| crystal | space group | system | measured | method | remark | result |
|---|---|---|---|---|---|---|
| Sr2NiCuSb2 | P-6m2 | - | - | MACE-MPA-0 (machine-learned potential) | - | lowest optical phonon at the zone centre (negative if imaginary) 61.49 cm⁻¹ |
| scheelite-type CaMoO4 | I41/a, #88 | -0.5% biaxial strain in the (110) plane | unstrained CaMoO4 (I41/a): highest zone-centre phonon 877 cm⁻¹ (Raman spectroscopy) | PBEsol | without LO-TO splitting | top optical phonon 880 cm⁻¹ |
| γ′-GaSe | - | - | GaSe (P63/mmc): volume 24.24 Å³/atom (diffraction) | r2SCAN+D3(BJ) | - | volume 25 Å³ per atom |
| Y3Cd2Ag | P4/mmm, #123 | - | - | HSE06 | - | calculated band gap 0.0 eV |